Computed values

When Mo₄Nb₃Sr₃Se₁₄F₃ (P6̄) is calculated with r2SCAN meta-GGA, the volume is 23.1 Å³ per atom.

We ran r2SCAN meta-GGA on NbAlO₃ (Pca2₁) and found that its volume is 11.0 Å³ per atom.

When Pd₃NiFe₈ (P4/mmm) is calculated with r2SCAN meta-GGA, the volume is 12.8 Å³ per atom.

When InHf₃P₂ (P6₃/mmc) is calculated with r2SCAN meta-GGA, the volume is 19.7 Å³ per atom.

We ran r²SCAN+rVV10 on BiBeCs₄Sb (R3m) and found that its volume is 50.2 Å³ per atom.

We ran r²SCAN+rVV10 on Sc₅Cu₉Se₁₂ (Pm) and found that its volume is 19.4 Å³ per atom.

We ran HSE06 hybrid DFT on BiTcNbLi (F4̄3m) and found that its volume is 16.4 Å³ per atom.

We ran r2SCAN meta-GGA on Pb8MnTi7O24 (P4mm) and found that its volume is 12.9 Å³ per atom.

When NiNb₂Se₆ (C2/m) is calculated with r²SCAN+rVV10, the volume is 21.4 Å³ per atom.

When NbFeO₄ (P4̄2₁m) is calculated with r²SCAN+U, the volume is 11.1 Å³ per atom. As measured, NbFeO4 (P2/c) has a volume of 10.82 Å³/atom (diffraction).

When Zn₃Si₄H₄Br₆ (P3̄m1) is calculated with r²SCAN+rVV10, the volume is 21.1 Å³ per atom.

We ran r2SCAN meta-GGA on PtCo₂Mn (P6̄m2) and found that its volume is 13.0 Å³ per atom.

We ran r2SCAN meta-GGA on PuB2 (P6/mmm) and found that its volume is 11.8 Å³ per atom. As measured, PuB2 (P6/mmm) has a volume of 11.57 Å³/atom (diffraction).

When cation-ordered rock-salt NbLi₃O₄ is calculated with r2SCAN meta-GGA, the volume is 9.2 Å³ per atom. In the lab, it shows a volume of 9.30 Å³/atom (295 K, diffraction).

We ran r²SCAN+rVV10 on Ac₄La₃Po₈ (R3̄m) and found that its volume is 39.9 Å³ per atom.

We ran HSE06 hybrid DFT on AlCdCuS₃ (Cm) and found that its volume is 20.8 Å³ per atom.